crystal, space group, functional, remark, formation energy [eV/atom], experimental value
Ba₂S₃ (barium sulfide), No. 109, r2SCAN, -, -1.90, -
intermetallic La₂MoAl₈, No. 123, r2SCAN+rVV10, doubtful: it includes the strain energy of another functional's geometry, -0.19, -
AgCoNiF₆ (silver cobalt nickel fluoride), No. 102, PBE+U, -, -2.01, -
In₃NP₂, No. 6, r2SCAN, -, -0.18, -
SnGeSiO₆, No. 3, PBE, -, -1.87, -
AuSn₈Sb (gold tin antimonide), No. 21, PET-OMAD-S (machine-learned potential), -, -0.01, -
Lu2TaNbO8, P2, PBE, -, -3.19, -
LaCa, P4/mmm, SevenNet-0 (machine-learned potential), -, 0.08, -
Mg2TlAlI8, Cmmm, PET-MAD-S 1.6 (machine-learned potential), -, -0.99, -
Ba₂CuTe₃ (barium copper telluride), No. 174, LDA, doubtful: it includes the strain energy of another functional's geometry, -0.68, -
BAlAsBi, No. 156, PBE+D4, -, 0.23, -
TiReS₂Te₂, No. 187, PBE, doubtful: it includes the strain energy of another functional's geometry, -0.33, -
intermetallic TbSmFe, No. 14, PBE, -, 0.14, -
M'-yttrium orthotantalate, -, LDA, doubtful: it includes the strain energy of another functional's geometry, -3.77, "formation enthalpy = -2067 kJ/mol (M' monoclinic, powder, 298 K, oxide melt solution calorimetry with literature oxide enthalpies)"
ordered IrGe₀.₂₅Si₀.₇₅, No. 6, PET-OMat-S (machine-learned potential), -, -0.59, -
PbZrNAs, No. 156, PBE, -, -0.47, -